First-principles data

According to PBE, NiCo7 in P-6m2, No. 187 has a largest atom-resolved magnetic moment of 1.70 μB, a saturation magnetization of 1.61 T, a magnitude of the spin polarisation of the Fermi-level density of states of 68 % and a FM stabilisation energy against the most favourable competing order of 128 meV per magnetic atom.
According to r²SCAN+rVV10, SrCsTeCl in P4/nmm, No. 129 has a wavenumber of the lowest optical phonon at the Γ point of 24 1/cm and a highest zone-centre vibrational frequency including the LO shift of 170 1/cm.
According to HSE06, Ba2Li2TeO6 in R-3m, No. 166 has a mean atomic volume of 13.5 Å³ per atom.
At the r²SCAN+U level, Ga2MnNaO5 in C2/m, No. 12 shows a net magnetization of 0.00 μ_B/atom.
According to HSE06, TaMg2LuO6 in Cm, No. 8 has a mean atomic volume of 12.3 Å³ per atom.
At the r2SCAN level, Pd5FeMnZr in I4mm, No. 107 (remark: the magnetic order is undecided) shows a net magnetization of 0.09 μ_B/atom.
According to PBE, CrCo2Si Heusler alloy has a mean atomic volume of 11.2 Å³ per atom.
At the r2SCAN level, Zn7Ni2Y in P6/mmm, No. 191 shows a mean atomic volume of 14.8 Å³ per atom.
According to HSE06, V2NaHSe2 in C2/m, No. 12 has a calculated minimum direct band gap of 1.97 eV and a theoretical density of 4.26 g/cm^3.
According to r2SCAN, Zn4NaSb3 in P-6m2, No. 187 has a bulk modulus of 36 GPa.
At the r²SCAN+U level, graftonite-type ferrous orthophosphate shows a mean atomic volume of 11.7 Å³ per atom. Experiment gives Fe3(PO4)2 (P21/c) a volume of 11.57 Å³/atom (diffraction).
At the r2SCAN level, NaInSn in Pnma shows a theoretical density of 5.06 g/cm^3, an E_coh per atom of 2.49 eV atom⁻¹ and a total density of states (TDOS) at EF of 0.21 per eV per atom.
At the PBE level, ReO3-type aluminum trifluoride (nonmagnetic calculation) shows a formation enthalpy of -3.52 eV atom⁻¹. Experiment gives AlF3 (R-3c) a formation enthalpy of -1504 kJ/mol (298 K).
At the r2SCAN level, double perovskite ReScSr2O6 shows a net magnetization of 0.00 μ_B/atom.
At the r²SCAN+rVV10 level, Ta2Si3Te in P4/nmm, No. 129 shows a net magnetization of 0.00 μ_B/atom.
At the PBE level, stannous oxide in Pbcm, No. 57 shows a theoretical density of 5.69 g/cm^3, an E_compound − E_competing phases of 46 meV per atom and an E_coh per atom of 4.36 eV atom⁻¹. In the lab, SnO (P4/nmm) shows a density of 6.45 g/cm³ (given as specific gravity) and a cohesive energy of 837.1 kJ/mol (standard enthalpy of atomisation at 298 K).